{"formula": "tetragonal ZnMoO4", "sg": "#88", "case": "at 12 GPa", "xc": "DFT-HSE06", "atomic volume [A^3/atom]": 10.1, "measured": "ZnMoO4 (P-1) at ambient pressure: volume 14.27 Å³/atom (diffraction)"}
{"formula": "tetragonal SiBr4", "sg": "#121", "case": "at 1 GPa", "xc": "r2SCAN+rVV10", "atomic volume [A^3/atom]": 30.1, "measured": "SiBr4 (P21/c) at ambient pressure: volume 33.91 Å³/atom (147 K, diffraction)"}
{"formula": "tetragonal ordered Al0.5Ga0.5N", "sg": "#115", "case": "3:3 superlattice", "xc": "DFT-r2SCAN", "atomic volume [A^3/atom]": 10.9}
{"formula": "tetragonal AgAl4Si", "sg": "#123", "xc": "SCAN+rVV10", "atomic volume [A^3/atom]": 17.9}